DFT results

formula & symmetry & case & method & remark & effective mass of electrons [m0] & measured \\
\hline
Cs₂Ge₂Cl₅Br & Cmmm, #65 & - & AM05 & - & 0.11 & - \\
W₃MoS₆Se₂ & P3m1, #156 & +3% [112̄0] uniaxial strain, lateral dimensions fixed & GFN1-xTB (tight binding) & - & 0.83 & - \\
K₂Sn₂Se₅ & C2/c, #15 & (010) in-plane biaxial strain of +2% & mBJ & doubtful: the result may have an error that comes from the set-up or the analysis & 0.44 & - \\
cubic La₂O₃ & Ia3̄, #206 & - & PBE & - & 0.67 & - \\
YB₃O₆ & Ibam, #72 & (100) in-plane biaxial strain of -2.4% & r2SCAN & - & 0.89 & - \\
ZrSSe & - & sheet & GLLB-SC & - & 0.45 & - \\
Pb₃ZrTi₂O₉ & Pmm2, #25 & - & PBEsol & doubtful & 1.07 & - \\
MgCd₂ZnTe₄ & Cm, #8 & - & LDA & - & 0.08 & - \\
ScAgHf2O6 & I-42m & - & mBJ & - & 2.16 & - \\
KNaGa₂O₄ & P1̄, #2 & - & WC & - & 0.30 & - \\
2H-CuScO₂ & - & -3% (0001) biaxial strain, out-of-plane dimension fixed & PBE & - & 1.08 & - \\
InGa₂AlAs₄ & Cm, #8 & ε_[001] = -0.75%, uniaxial & LDA & - & 0.04 & - \\
InGaSe₂ & R3m, #160 & - & r²SCAN+D3(BJ) & - & 0.13 & - \\
cubic SrTiO₃ & Pm3̄m, #221 & - & PBE & - & 0.59 & electron mass 1.8 mₑ (roughly, a density-of-states mass, at light doping, below 9 K, from the electronic specific heat, on Nb-doped single crystals) \\
In2Sn2O7 & Fd-3m & - & r2SCAN & - & 0.18 & - \\
Li₃N & P6/mmm, #191 & (0001) in-plane biaxial strain of +1% & r2SCAN & - & 0.35 & - \\